With PBE+D3(BJ), we obtain for monoclinic Nb2O5 (No. 11) a ρ of 4.923 g/cm3, a lattice parameter a of 6.687 Å, a unit-cell parameter b of 3.806 Å, a unit-cell edge length c of 7.046 Å and a lattice parameter β (conventional cell) of 90.04 deg. As measured, Nb2O5 (phase not stated) has a density of 4.55 g/cm³.
Calculations on orthorhombic In2B3Sb5 (No. 42) (P = 0.5 GPa) with rev-vdW-DF2 yield a ρ of 6.045 g/cm3, an average nearest-neighbour interatomic distance of 2.372 Å and a mean first-shell distance ⟨R⟩ for the Sb site of 2.268 Å.
With PBEsol, we obtain for tetragonal IrCoNiSi6 (No. 107) a ρ of 6.518 g/cm3, an average nearest-neighbour interatomic distance of 2.332 Å, a lattice parameter a of 3.826 Å, a unit-cell edge length c of 16.65 Å and a mean distance between the iridium site and the 8 closest atoms of 2.445 Å.
With PBEsol, we obtain for BaAg5 (P6/mmm) a ρ of 8.143 g/cm3, an average nearest-neighbour interatomic distance of 2.880 Å, a lattice parameter a of 4.643 Å, a unit-cell edge length c of 7.391 Å and a mean first-shell distance ⟨R⟩ for the Ag site of 2.887 Å. Experimentally, it has a = 5.803, c = 4.612 Å (diffraction).
With PBE, we obtain for stannite Cu2ZnSnS4 a ρ of 4.461 g/cm3, an average nearest-neighbour interatomic distance of 2.343 Å, a lattice parameter a of 5.464 Å, a unit-cell edge length c of 10.96 Å and a mean distance between the zinc site and the 4 closest atoms of 2.376 Å. As measured, it has a density of 4.54 g/cm³ (kesterite, powder, measured density, not X-ray, direct density measurement) and a = 5.434, c = 10.856 Å (single crystal, single-crystal diffraction).
With PBE, we obtain for HfAlN (P31m) a ρ of 9.046 g/cm3, an average nearest-neighbour interatomic distance of 2.120 Å, a lattice parameter a of 5.307 Å, a unit-cell edge length c of 4.955 Å and a mean distance between the hafnium site and the 3 closest atoms of 2.309 Å.
Calculations on monoclinic InGaNSb (No. 6) with PBEsol yield a ρ of 6.096 g/cm3, an average nearest-neighbour interatomic distance of 2.160 Å, a lattice parameter a of 6.122 Å, a unit-cell parameter b of 3.286 Å, a unit-cell edge length c of 8.753 Å and a lattice parameter β (conventional cell) of 97.72 deg.
Calculations on monoclinic AlB2N2Sb (No. 8) with PBEsol yield a ρ of 3.679 g/cm3, an average nearest-neighbour interatomic distance of 1.674 Å, a lattice parameter a of 8.763 Å, a unit-cell parameter b of 2.608 Å, a unit-cell edge length c of 8.256 Å and a lattice parameter β (conventional cell) of 108.3 deg.